Simulation summary

monoclinic Ni2CoRuGe4 (Pm); PBE; density of states N(E) averaged over approximately E_F ± 0.4 eV: 0.426 states/eV per atom
fct PtCo, (110)-layered antiferromagnetic order; PBEsol; density of states N(E) averaged over approximately E_F ± 0.4 eV: 2.088 states/eV per atom; largest atomic spin magnetic moment: 1.437 Bohr magnetons [measured: PtCo (P4/mmm): ordered moment = 1.7 μB (for Co, on a powder)]
TaMoN2 (P-6), +3% uniaxial strain along [11-20]; PBE; density of states N(E) averaged over approximately E_F ± 0.4 eV: 0.465 states/eV per atom; strain energy per atom: 8.822 meV atom⁻¹; stress along the uniaxial loading direction (positive for tension): 8.506 GPa
TaNbVN3 (P3m1), at 6 GPa; PBE; density of states N(E) averaged over approximately E_F ± 0.4 eV: 0.296 states/eV per atom
orthorhombic Ga5VTi (Pmc21); TPSS; density of states N(E) averaged over approximately E_F ± 0.4 eV: 0.490 states/eV per atom
cubic TaTiC2 (Fd-3m); r2SCAN+rVV10; density of states N(E) averaged over approximately E_F ± 0.4 eV: 0.272 states/eV per atom
tetragonal Ni3Pt2CoSi6 (P4mm); PBEsol; density of states N(E) averaged over approximately E_F ± 0.4 eV: 0.297 states/eV per atom
monoclinic Ni4Pd3Pt2Fe3 (P2/m); PBEsol; density of states N(E) averaged over approximately E_F ± 0.4 eV: 0.911 states/eV per atom; spin polarisation near the Fermi level: -52.61 %; largest atomic spin magnetic moment: 3.096 Bohr magnetons
Fe7NiB4 (Amm2), at 10 GPa; PBE; density of states N(E) averaged over approximately E_F ± 0.4 eV: 0.782 states/eV per atom; spin polarisation near the Fermi level: -13.17 %; largest atomic spin magnetic moment: 1.919 Bohr magnetons
tetragonal ordered Ta0.5Nb0.5Ru (P4mm), +3% (110) biaxial strain; PBEsol; density of states N(E) averaged over approximately E_F ± 0.4 eV: 0.848 states/eV per atom; strain energy per atom: 25.79 meV atom⁻¹; half-trace of the in-plane stress tensor (compression negative): 7.981 GPa
orthorhombic Ru3TiO8 (Immm), -0.8% (001) biaxial strain; revPBE; density of states N(E) averaged over approximately E_F ± 0.4 eV: 0.641 states/eV per atom
trigonal TaHfVC3 (P3m1); PBE; density of states N(E) averaged over approximately E_F ± 0.4 eV: 0.338 states/eV per atom; relative energy taking the P-3m1 atomic ordering with 33% unlike-species pairs as zero: -1.318 meV atom⁻¹
tetragonal silver antimony telluride (AgSbTe2) (P42/mmc); PBE; density of states N(E) averaged over approximately E_F ± 0.4 eV: 0.463 states/eV per atom; relative energy vs. the P4/mmm polymorph: 75.95 meV atom⁻¹
trigonal IrRu6 (P-3m1), external pressure of 3 GPa; LDA; density of states N(E) averaged over approximately E_F ± 0.4 eV: 0.809 states/eV per atom
monoclinic ordered TiSi0.625Ge0.375 (P2/m), +4.5% (001) biaxial strain, out-of-plane dimension fixed; PBEsol; density of states N(E) averaged over approximately E_F ± 0.4 eV: 0.660 states/eV per atom; strain energy per atom: 47.46 meV atom⁻¹; half-trace of the in-plane stress tensor (compression negative): 10.21 GPa
monoclinic NbVAs2Cl2 (P2/m); PBEsol (remark: doubtful: the average over energy may be far from the value at the Fermi level itself, and can even change the other way); density of states N(E) averaged over approximately E_F ± 0.4 eV: 0.440 states/eV per atom
trigonal Co8MoNbTa2 (P3m1), ε_[0001] = +1.6%, uniaxial; r²SCAN; density of states N(E) averaged over approximately E_F ± 0.4 eV: 1.081 states/eV per atom; spin polarisation near the Fermi level: -30.05 %; largest atomic spin magnetic moment: 1.885 Bohr magnetons
cubic cobalt orthosilicate (Co2SiO4) (Fd-3m), -1.5% (001) biaxial strain; LDA (remark: doubtful: the average over energy may be far from the value at the Fermi level itself, and can even change the other way); density of states N(E) averaged over approximately E_F ± 0.4 eV: 0.565 states/eV per atom
hexagonal Fe6ZrGe6 (P6/mmm); PBE; density of states N(E) averaged over approximately E_F ± 0.4 eV: 0.859 states/eV per atom; spin polarisation near the Fermi level: -20.12 %; largest atomic spin magnetic moment: 1.934 Bohr magnetons [measured: ordered moment = 1.96 μB (for Fe, 2 K, powder neutron diffraction)]
Ti5S8 (C2/m), +1.2% biaxial strain in the (001) plane; TPSS; density of states N(E) averaged over approximately E_F ± 0.4 eV: 0.585 states/eV per atom
monoclinic FeTeS (P21/c), ε_[010] = +2%, uniaxial; PBEsol (remark: doubtful); density of states N(E) averaged over approximately E_F ± 0.4 eV: 0.565 states/eV per atom
trigonal TaSi5C5Sn (P3), under uniaxial strain of +3% in the [11-20] direction, other dimensions fixed; PBE; density of states N(E) averaged over approximately E_F ± 0.4 eV: 0.231 states/eV per atom; strain energy per atom: 9.096 meV atom⁻¹; stress along the uniaxial loading direction (positive for tension): 7.688 GPa
monoclinic NbW2CN2 (Cm), 44% unlike-species pairs, Cm ordering; PBE; density of states N(E) averaged over approximately E_F ± 0.4 eV: 0.391 states/eV per atom; energy per atom referenced to the Pm atomic arrangement: -0.780 meV atom⁻¹
tetragonal Ta5Hf2C7 (I4/mmm), ε_[110] = +3%, uniaxial; PBE; density of states N(E) averaged over approximately E_F ± 0.4 eV: 0.297 states/eV per atom; strain energy per atom: 18.08 meV atom⁻¹; stress along the uniaxial loading direction (positive for tension): 15.86 GPa
hexagonal BiIn3Ni8 (P-6m2); PBE; density of states N(E) averaged over approximately E_F ± 0.4 eV: 0.745 states/eV per atom
ReMoWSe9 (P3m1); r²SCAN (remark: doubtful); density of states N(E) averaged over approximately E_F ± 0.4 eV: 0.621 states/eV per atom
rhombohedral Nb2Zr2HfO10 (R-3m); PBEsol (remark: doubtful); density of states N(E) averaged over approximately E_F ± 0.4 eV: 0.518 states/eV per atom
Li8CoS6 (P63cm); PBE; density of states N(E) averaged over approximately E_F ± 0.4 eV: 0.390 states/eV per atom; spin polarisation near the Fermi level: -2.48 %; largest atomic spin magnetic moment: 2.396 Bohr magnetons
B35 iron germanide, (0001)-layered antiferromagnetic order; LDA; density of states N(E) averaged over approximately E_F ± 0.4 eV: 0.754 states/eV per atom; largest atomic spin magnetic moment: 1.469 Bohr magnetons; ΔE relative to the FM-initialized calculation: -14.43 meV per Fe atom [measured: FeGe (B35-type hexagonal kagome (CoSn type), P6/mmm): ordered moment = 1.5 μB (single crystal, for Fe, neutron scattering)]
monoclinic NiCo3Si8 (C2/m), +1% (001) biaxial strain, out-of-plane dimension fixed; PBEsol; density of states N(E) averaged over approximately E_F ± 0.4 eV: 0.273 states/eV per atom; strain energy per atom: 3.173 meV atom⁻¹; half-trace of the in-plane stress tensor (compression negative): 4.074 GPa
Ge7C (C2/m), +0.75% biaxial strain in the (001) plane; GFN1-xTB (tight binding); density of states N(E) averaged over approximately E_F ± 0.4 eV: 0.105 states/eV per atom; strain energy per atom: 1.092 meV atom⁻¹; half-trace of the in-plane stress tensor (compression negative): 1.080 GPa
orthorhombic SnReS2Te2 (Imm2), +1% (100) biaxial strain, out-of-plane dimension fixed; PBEsol; density of states N(E) averaged over approximately E_F ± 0.4 eV: 0.399 states/eV per atom; strain energy per atom: 0.863 meV atom⁻¹; half-trace of the in-plane stress tensor (compression negative): 0.546 GPa